Compound  Space group  System  observed  Functional  Remark  Result
η-Sn4Au  Ccce, No. 68  (010) plane strained biaxially by +0.8%  -  DFT-PBE  -  density of states N(E) averaged over approximately EF ± 0.2 eV 0.447 states/eV per atom; ⟨σ∥⟩ (tension positive) 0.246 GPa
MoTiSi  P-62m, No. 189  -  -  DFT-PBE  -  density of states N(E) averaged over approximately EF ± 0.2 eV 0.922 states/eV per atom
AgCu5Sn2  Pmm2  -  -  DFT (LDA)  -  density of states N(E) averaged over approximately EF ± 0.2 eV 0.249 states/eV per atom
SrNi2Ag3  P6/mmm  +0.5% biaxial strain in the (0001) plane  -  DFT-PBEsol  doubtful  density of states N(E) averaged over approximately EF ± 0.2 eV 0.561 states/eV per atom
Mg4Ag3Au  Im-3m  -  -  rSCAN  doubtful  density of states N(E) averaged over approximately EF ± 0.2 eV 0.283 states/eV per atom
Hf2SiC  P4/mmm, No. 123  -  -  DFT (r2SCAN)  -  density of states N(E) averaged over approximately EF ± 0.2 eV 0.135 states/eV per atom; Voigt–Reuss–Hill shear modulus 105.6 GPa; Hill-averaged Young's modulus 260.1 GPa; elastic modulus C11 304.9 GPa; elastic modulus C12 123.2 GPa; elastic modulus C13 60.45 GPa
Ta3Si5  P4/mmm  at 10 GPa  -  PW91  -  density of states N(E) averaged over approximately EF ± 0.2 eV 0.743 states/eV per atom
LaGeSi  I-4m2, No. 119  -  -  r2SCAN+SOC  -  density of states N(E) averaged over approximately EF ± 0.2 eV 0.410 states/eV per atom
NiPdSi2  Pmc21, No. 26  -  -  DFT-PBE  -  density of states N(E) averaged over approximately EF ± 0.2 eV 0.260 states/eV per atom
GeHf2C2Sn  Imm2, No. 44  -  -  WC  -  density of states N(E) averaged over approximately EF ± 0.2 eV 0.254 states/eV per atom
RuPt3GeSi3  Pm, No. 6  at 16 gigapascals  -  optB88-vdW  -  density of states N(E) averaged over approximately EF ± 0.2 eV 0.211 states/eV per atom
CuGaTe2  -  sheet  -  PBE+D3  -  density of states N(E) averaged over approximately EF ± 0.2 eV 0.635 states/eV per atom
Co3Mn  C2/m, No. 12  -  Co0.75Mn0.25 (alloy, Fm-3m): ordered moment = 0.6 μB (for Co, average moment)  DFT-PBEsol  -  density of states N(E) averaged over approximately EF ± 0.2 eV 1.702 states/eV per atom; average Fermi velocity 1.857 10⁵ m/s; spin polarisation of the electronic states near the Fermi level 11.15 %; highest spin moment of any atom 1.746 μB
Pt3CoGeSi3  Pm  -  -  rev-vdW-DF2  -  density of states N(E) averaged over approximately EF ± 0.2 eV 0.290 states/eV per atom
SnPdAg  I4/mmm, No. 139  in the AgAuSn lattice  -  DFT-PBE  -  density of states N(E) averaged over approximately EF ± 0.2 eV 0.430 states/eV per atom
ThZn2  P6/mmm  -  -  DFT (r2SCAN)  -  density of states N(E) averaged over approximately EF ± 0.2 eV 1.054 states/eV per atom
CrP  F-43m  -  -  DFT-PBE  -  density of states N(E) averaged over approximately EF ± 0.2 eV 0.581 states/eV per atom; average Fermi velocity 4.015 10⁵ m/s; spin polarisation of the electronic states near the Fermi level -3.37 %; highest spin moment of any atom 2.402 μB; ΔE relative to Pnma 606.4 meV/atom
MnGeSeTe  R3m, No. 160  -  -  DFT-PBE  not the ground state; doubtful  density of states N(E) averaged over approximately EF ± 0.2 eV 0.064 states/eV per atom; spin polarisation of the electronic states near the Fermi level 71.74 %
B2 LaMg  Pm-3m, No. 221  -  -  DFT (r2SCAN)  -  density of states N(E) averaged over approximately EF ± 0.2 eV 1.033 states/eV per atom; average Fermi velocity 3.519 10⁵ m/s
Al4Pt3Ir  Pm, No. 6  -  -  DFT-PBEsol  -  density of states N(E) averaged over approximately EF ± 0.2 eV 0.327 states/eV per atom
TaS2  -  2D slab, in the TaSe2 lattice  -  DFT (LDA)  -  density of states N(E) averaged over approximately EF ± 0.2 eV 0.795 states/eV per atom
Fe5Co2Ni3  P4/mmm  +1.12% shear strain between [001] and [110]  -  DFT-PBEsol  -  density of states N(E) averaged over approximately EF ± 0.2 eV 0.935 states/eV per atom; spin polarisation of the electronic states near the Fermi level -29.40 %; highest spin moment of any atom 2.547 μB; energy difference ΔE with respect to the unstrained lattice 0.560 meV/atom; shear stress 1.475 GPa
Mn2Mg2SSeTe2  P4mm, No. 99  in the Mg2Zn2SSeTe2 lattice  -  rev-vdW-DF2  -  density of states N(E) averaged over approximately EF ± 0.2 eV 0.252 states/eV per atom; spin polarisation of the electronic states near the Fermi level -25.36 %; highest spin moment of any atom 4.305 μB
Nb2Zr2HfN5  I4mm, No. 107  at 5 gigapascals  -  DFT (LDA)  -  density of states N(E) averaged over approximately EF ± 0.2 eV 0.338 states/eV per atom